Calculated properties

| Formula | Space group | System | measured | Method | Remark | Result |
|---|---|---|---|---|---|---|
| Ga₂InSbAs₂ (112̄0) surface | P3m1 | 10.7 Å film | - | r²SCAN | doubtful: it includes the strain energy of another functional's geometry | γ_surf 0.5 J/m^2 |
| fcc strontium | - | - | - | r²SCAN | - | computed gap between the highest occupied and lowest unoccupied levels 0.000 eV |
| GaInTe₂ | R3̄m | - | - | RPBE | - | density of electronic states g(E) within roughly 0.2 eV on either side of the Fermi level 0.476 states/eV per atom; average Fermi velocity 7.509 10⁵ m/s |
| AgNO₂ (silver(I) nitrite) | Imm2 | two-dimensional structure, 1 layer | - | rVV10 | - | IP 6.5 eV |
| CsCl-type TiFe | - | - | Debye temperature 529 K (CsCl type, Mossbauer lattice temperature from 78-295 K slope, bare Fe atom mass assumed, 57Fe Mossbauer recoil-free fraction) | r²SCAN | - | Hill-averaged Poisson ratio 0.266; longitudinal acoustic velocity (polycrystalline average) 7.247 km/s; transverse elastic wave velocity in the polycrystal 4.090 km/s; elastic Debye temperature θD 580.7 K |
| GeSi₃ | P3m1 | - | - | GFN1-xTB (tight binding) | - | polycrystalline shear modulus in the Voigt-Reuss-Hill approximation 41.61 GPa; Young's modulus E in the Hill approximation 106.6 GPa; single-crystal elastic constant C11 144.8 GPa; single-crystal elastic constant C12 54.29 GPa; single-crystal elastic constant C13 42.08 GPa; single-crystal elastic constant C33 163.3 GPa |
| AgScS₂ | R3m | - | - | PBEsol | - | lattice parameter a 3.700 Å; cell length c 20.28 Å; density ρ 4.495 g cm⁻³; average nearest-neighbor distance ⟨dNN⟩ 2.480 Å; shortest interatomic distance d_min 2.390 Å |
| C (carbon) | - | two-dimensional structure | - | PBE | - | work function φ 4.2 eV |
| CuBa₂O₃ (010) surface | Immm | 8.2 Å film | - | PBE+D3(BJ) | doubtful: it includes the strain energy of another functional's geometry | γ_surf 0.9 J/m^2 |
| Pb₂STe (112̄0) surface | P3m1 | 4.3 Å film | - | HSE06@PBE | - | electron affinity 3.4 eV |
| InF₃ (indium trifluoride) | R3̄m | - | InF3 (R-3c): volume 15.19 Å³/atom (diffraction) | PBEsol | - | mean atomic volume 18 Å³/atom |
| alpha-disodium disulfide | - | point defect Cl_{S} (site 2 of 2), 8.33% Cl | - | PBE | - | computed gap between the highest occupied and lowest unoccupied levels 0.000 eV |